Calculated properties

Compound	Symmetry	System	Theory	Remark	Result	measured
ordered Bi$_2$S$_{1.5}$Te$_{1.5}$	No. 8	neutral antisite Bi on the S sublattice (Bi$_\text{S}$) (site 3 of 3), cell size N$_{atoms}$ = 30	DFT-LDA	doubtful	net spin moment of the cell 0.010 μB; largest spin moment on one atom 0.001 μB	-
MgO$_6$V$_2$	No. 12	(010) facet, 6.9 Å thin film	DFT (PBEsol)	doubtful: it includes the strain energy of another functional's geometry	surface energy 0.48 J/m²	-
GaN	-	substitutional Mn on the Ga site (Mn$_\text{Ga}$), 1/18 substitution	DFT (PBEsol)	doubtful	net spin moment of the cell 4 μB	-
Cd$_3$SSe$_2$	No. 164	(10$\bar{1}$0) facet, 3.4 Å thin film	DFT (PBEsol)	-	surface energy 0.40 J/m²	-
SnGeBi4Te8	P-1	Sb substituting for Te (site 2 of 4), 1 in 16	rVV10	-	substitution energy 0.68 eV	-
As$_4$Cu$_3$Mg$_3$	No. 215	neutral Mg vacancy defect (v$_\text{Mg}$), 40-atom simulation cell, with respect to the elemental phases	DFT (PBE)	-	formation energy 1.13 eV	-
GeTe$_4$Zr	No. 36	two-dimensional crystal, 1-layer	PBE+D3(BJ)	-	cleavage energy 0.54 J/m²	-
AgNi	No. 166	(10$\bar{1}$0) facet, 5.4 Å thin film	DFT (PBEsol)	doubtful	density of states within about 0.2 eV of the Fermi level 1.365 states/eV per atom	-
CdMnTe$_2$	No. 8	substitutional Br on the Te site (Br$_\text{Te}$) (next to 1 Cd and 3 Mn), 1/16 substitution	DFT (PBEsol)	-	calculated widest gap near the Fermi level 0.878 eV; calculated gap between filled and empty levels 0.000 eV	undoped CdMnTe2 (alloy, F-43m): band gap = 2.1 eV (293 K, optical absorption edge)
clausthalite (PbSe)	-	(110) facet, 8.6 Å thin film	RPBE	doubtful: it includes the strain energy of another functional's geometry	surface energy 0.15 J/m²	-
GeSi6C	Pm	-	DFT (PBE)	-	density of states within about 0.4 eV of the Fermi level 0.102 states/eV per atom	-
CGePb$_2$	No. 115	-	DFT (PBEsol)	-	lattice constant a 3.986 Å; lattice constant c 6.226 Å	-
MoReS$_4$Se$_4$W$_2$	-	two-dimensional crystal	r2SCAN meta-GGA	doubtful: it includes the strain energy of another functional's geometry	formation energy -0.64 eV per atom	-
MoSi$_6$W$_2$	No. 21	-	r2SCAN meta-GGA	-	lattice constant a 4.582 Å; lattice constant b 7.942 Å; lattice constant c 6.600 Å; density 8.742 g/cm³; mean distance to the nearest neighbour 2.559 Å; shortest distance between two atoms 2.552 Å	-
AgP$_2$	No. 14	-	PET-OMat-S (machine-learned potential)	-	volume 19.2 Å³ per atom	volume = 18.76 Å³/atom (diffraction)
α-Ga	-	(010) facet, 3.9 Å thin film	DFT-LDA	doubtful	density of states within about 0.2 eV of the Fermi level 0.358 states/eV per atom	-
rutile GeO2	P42/mnm	N substituting for O, 1 in 16	DFT (PBEsol)	-	net spin moment of the cell 1 μB; largest spin moment on one atom 0.593 μB	-
Ag4BrCl3	P-43m	-	HSE06+D3(BJ)	doubtful: it includes the strain energy of another functional's geometry	energy of mixing from AgBr and AgCl in the F-43m structure 0.836 meV/atom	-
Au	-	neutral single vacancy (v$_\text{Au}$), 27-atom simulation cell, with respect to the elemental phases	PET-OMat-S (machine-learned potential)	-	formation energy 0.24 eV	Au (fcc, Fm-3m): vacancy formation energy = 0.94 eV (dilatometry and X-ray lattice expansion)
HfMoO$_8$V$_2$	No. 65	substitutional Nb on the vanadium site (Nb$_\text{V}$), 1/4 substitution	r2SCAN meta-GGA	-	density of states within about 0.4 eV of the Fermi level 0.273 states/eV per atom; spin polarisation near the Fermi level 99.62 %; net spin moment of the cell 8 μB; largest spin moment on one atom 1.665 μB	-
Al$_4$AsGaP$_4$	No. 160	-	r2SCAN meta-GGA	-	hole mass (harmonic mean over directions) 0.346 m_e	-
Ge$_4$PbSi$_3$	No. 215	-	PET-MAD-S 1.6 (machine-learned potential)	-	formation energy 0.13 eV per atom	-
Al$_2$GaInN$_4$	No. 156	-	PET-MAD-S 1.6 (machine-learned potential)	-	formation energy -0.94 eV per atom	-
ordered Mg$_{0.5}$Zn$_{0.5}$O	No. 166	neutral Mg vacancy defect (v$_\text{Mg}$), cell size N$_{atoms}$ = 28	DFT-LDA	-	mean outward shift of the defect site's first shell of neighbours 0.176 Å; largest shift of a host atom 0.180 Å	-
ordered Ge$_{0.125}$Si$_{0.875}$	No. 12	neutral antisite Ge on the Si sublattice (Ge$_\text{Si}$) (site 1 of 7), supercell of 32 atoms, under germanium-rich conditions	DFT (PBEsol)	-	formation energy 0.06 eV	-
NbMoAs4	C2/m	(100) surface, 8.4 Å film	r²SCAN+rVV10	-	density of states within about 0.2 eV of the Fermi level 0.640 states/eV per atom	-
TaNbP2	Imm2	(010) surface, 8.3 Å film	DFT (PBE)	-	work function 4.86 eV	-
Hg$_3$SSe$_3$Te$_2$Zn$_3$	No. 157	-	Stillinger-Weber (force field)	-	shear modulus (Hill average) 23.19 GPa; Young's modulus (Hill average) 61.91 GPa; highest zone-centre vibration of the computed cell 397.6 cm⁻¹; energy of mixing from HgZnSSe and HgZnTeSe in the P3m1 structure -0.279 meV/atom; Poisson's ratio (Hill average) 0.335; longitudinal speed of sound in a polycrystal 3.674 km/s	-
InNaS$_2$	No. 166	-	DFT (PBEsol)	-	elastic constant C44 26.89 GPa; Poisson's ratio (Hill average) 0.248; longitudinal speed of sound in a polycrystal 4.772 km/s; transverse speed of sound in a polycrystal 2.761 km/s; elastic Debye temperature 332.1 K	-
O$_2$Ru	No. 141	(110) facet, 5.4 Å thin film	DFT (PBEsol)	-	surface energy 1.65 J/m²	-
GaInSSe	-	substitutional Pb on the In site (Pb$_\text{In}$) in a sheet, 1/9 substitution	HSE06 hybrid DFT	doubtful	electron affinity 4.57 eV	-
AgCu2Al3O6	C2/m	(100) surface, 6.5 Å film	MACE-MPA-0 (machine-learned potential)	-	surface energy 2.36 J/m²	-